Experimentally, GeSe0.75S0.25 (alloy, Pnma) has a band gap of 1.27 eV (nanostructure, diffuse reflectance). When orthorhombic ordered GeSe0.75S0.25 (space group No. 31) (share: 5) is calculated with PBE0 with 5% exact exchange, the E_g (PBE0, α = 5%) is 0.97 eV.